| crystal | symmetry | case | theory | remark | result | expt. |
|---|---|---|---|---|---|---|
| ZrSrO$_{3}$ | Pm-3m, #221 | using the SrRuO$_{3}$ cell parameters | CHGNet 0.3.0 (machine-learned potential) | - | bulk modulus K 304 GPa | unstrained ZrSrO3 (Pnma): bulk modulus 157 GPa (powder, quoted from McKnight et al. and Knight and Bull) |
| wurtzite CdSe | - | - | GGA-PBEsol | - | lowest optical-branch frequency at the BZ center (negative for an imaginary mode) 29.78 cm-1 | - |
| AuCu3-type Sn$_{3}$Th | - | -3% (001) biaxial strain | GGA-PBEsol | - | average in-plane stress (σ$_{xx}$ + σ$_{yy}$)/2 (tensile > 0) -3.114 GPa | - |
| Pd$_{2}$Pt | Cmcm, #63 | - | GGA-PBEsol | doubtful | electronic DOS in a window of about ±0.4 eV centered on the Fermi energy 1.534 states/eV per atom | - |
| InAg$_{2}$Au | P-6m2, #187 | - | GGA-PBEsol | - | unit cell dimension a 2.993 Å; c lattice constant 9.343 Å; crystal density 12.08 g/cc; mean nearest-neighbor separation 2.883 Å | - |
| Zr$_{2}$SiN$_{4}$ | Imma, #74 | - | PET-OMat-S (machine-learned potential) | - | arithmetic mean of the Voigt and Reuss shear moduli 78.14 GPa; Young's modulus (Voigt–Reuss–Hill average) 205.9 GPa; VRH Poisson's ratio 0.318; polycrystalline longitudinal elastic wave velocity v$_{l}$ 7.448 km s⁻¹; v$_{t}$ (polycrystal) 3.850 km s⁻¹; elastic-constant Debye temperature T$_{D}$ 560.6 K | - |
| HgZnMg$_{2}$STe$_{3}$ | Pmm2, #25 | +0.5% (001) biaxial strain | DFT-LDA | - | hole effective mass (harmonic mean over directions) 0.552 m₀ | - |
| ZrS2 | - | sheet, on the lattice of ZrSe2 | HSE | - | conduction band minimum below the vacuum level 4.85 eV | - |
| GaInAsSb | R3m | - | GGA-PBEsol | - | formation energy -0.16 eV/atom | - |
| PtFe$_{2}$Ru | P4/mmm, #123 | uniaxial strain ε = +0.8% along [110] | PET-OMat-S (machine-learned potential) | - | elastic strain energy 0.515 meV per atom; uniaxial tensile stress (negative in compression) 1.586 GPa | - |
| Ba2LaTaO6 | R-3 | - | SevenNet-l3i5 (machine-learned potential) | - | formation energy -3.10 eV/atom | - |
| Na3Cu2 | P4/mmm | at 2 GPa | GGA-PBEsol | - | electronic DOS in a window of about ±0.2 eV centered on the Fermi energy 0.307 states/eV per atom | - |
| Nb | Im-3m, #229 | under an applied pressure of 16 GPa | EAM (force field) | - | V/N 16.7 Å^3/atom | Nb (Im-3m) at ambient pressure: volume 18.56 Å³/atom (diffraction) |
| MnNb | R-3m, #166 | shear strain of +1.5% between the [1-100] and [0001] directions | GGA-PBE | - | electronic DOS in a window of about ±0.2 eV centered on the Fermi energy 0.997 states/eV per atom; mean Fermi velocity ⟨v$_{F}$⟩ 4.460 10⁵ m/s; elastic strain energy 0.156 meV per atom; σ$_{shear}$ 0.233 GPa | - |
| ZrWO5 | P1 | - | GGA-PBEsol | doubtful: it includes the strain energy of another functional's geometry | ΔE relative to the Amm2 configuration -29.22 meV per atom | - |
| rock-salt InSb | Fm-3m | - | r²SCAN | - | crystal density 6.959 g/cc; mean nearest-neighbor separation 3.045 Å; unit cell dimension a 6.089 Å; mean bond length between the Sb site and its 6 nearest neighbours 3.045 Å | InSb (F-43m): density 5.8 g/cm³ |
| MoIrO$_{5}$ | Amm2, #38 | - | GGA-PBEsol | - | unit cell dimension a 3.753 Å; lattice parameter b 3.908 Å; c lattice constant 12.34 Å; crystal density 6.754 g/cc; mean nearest-neighbor separation 1.883 Å; shortest bond length from O to its first coordination sphere 1.777 Å | - |
| AlCo$_{4}$Ta | P-3m1, #164 | without spin polarization | GGA-PBE | - | unit cell dimension a 4.715 Å; c lattice constant 7.603 Å; crystal density 10.07 g/cc; mean nearest-neighbor separation 2.438 Å | - |
| ReMoTe$_{4}$ | P-6m2, #187 | under an applied pressure of 1 GPa | rVV10 | - | V/N 26.1 Å^3/atom | - |
| LuScMgO$_{4}$ | I4mm, #107 | - | SevenNet-0 (machine-learned potential) | - | formation energy -2.97 eV/atom | - |
| ordered As$_{2}$S$_{1.5}$Se$_{1.5}$ | Cm, #8 | -1.5% (100) biaxial strain | PBE+D3(BJ) | - | unit cell dimension a 13.18 Å; lattice parameter b 3.608 Å; c lattice constant 8.973 Å; crystal density 4.948 g/cc; mean nearest-neighbor separation 2.451 Å; shortest bond length from As to its first coordination sphere 2.307 Å | unstrained As2S1.5Se1.5 (amorphous): density 3.92 g/cm³ |
| NbTaTiN$_{3}$ | Imm2, #44 | shear strain of +2.4% between the [010] and [100] directions | GGA-PBEsol | - | electronic DOS in a window of about ±0.2 eV centered on the Fermi energy 0.424 states/eV per atom; elastic strain energy 2.188 meV per atom; σ$_{shear}$ 2.848 GPa | - |
| MoHfN$_{2}$ | P-3m1, #164 | +1.6% biaxial strain parallel to (11-20), zero out-of-plane strain | GGA-PBEsol | - | electronic DOS in a window of about ±0.2 eV centered on the Fermi energy 0.290 states/eV per atom; mean Fermi velocity ⟨v$_{F}$⟩ 3.640 10⁵ m/s | - |
| rock-salt LiCl | Fm-3m | +2% biaxial strain in the (110) plane, other dimensions held | GW (G0W0 from PBE) | - | calculated E$_{gap}$ 8.95 eV | unstrained LiCl (NaCl structure, Fm-3m): band gap 9.4 eV |
| NiAs-type AlAs | P6$_{3}$/mmc, #194 | - | PET-MAD-S 1.6 (machine-learned potential) | - | elastic stiffness coefficient c$_{44}$ 15.61 GPa | - |
| AlGa$_{5}$As$_{6}$ | R3, #146 | - | DFT-LDA | doubtful: it includes the strain energy of another functional's geometry | formation energy -0.31 eV/atom | - |
| rock-salt CdTe | - | - | r²SCAN | - | unit cell dimension a 6.085 Å; crystal density 7.077 g/cc; mean nearest-neighbor separation 3.042 Å; shortest bond length from Te to its first coordination sphere 3.042 Å; maximum distance from Te to its first-shell neighbors 3.042 Å | CdTe (phase not stated): density 5.87 g/cm³ (4 K) |
| WSeTe | P6$_{3}$mc, #186 | -1.5% (0001) biaxial strain | HSE06@PBE | - | calculated E$_{gap}$ 1.09 eV | - |
| SnPt3S2Se6 | - | sheet, -0.8% uniaxial strain along a shortest lattice vector | GGA-PBE | - | elastic strain energy 0.606 meV per atom; uniaxial stress as force per unit width (positive for tension) -0.582 N/m | - |
| zinc-blende AlP | F-43m | +0.75% uniaxial strain along [001] | GFN1-xTB (tight binding) | - | V/N 21.5 Å^3/atom | - |
| Pb2ZrTiO6 | Pmm2 | -0.5% biaxial strain in the (001) plane | MACE-MPA-0 (machine-learned potential) | doubtful: it relaxed to a cell whose proportions differ from the given one's by over 8%; without LO-TO splitting | maximum zone-center phonon frequency (no LO-TO splitting) 745 cm-1 | - |
| monoclinic Ga$_{2}$O$_{3}$ | - | +2.4% biaxial strain parallel to (001), zero out-of-plane strain | r²SCAN | - | calculated E$_{g}$^dir 2.519 eV | unstrained Ga2O3 (β, C2/m): smallest direct gap 4.9 eV (ARPES) |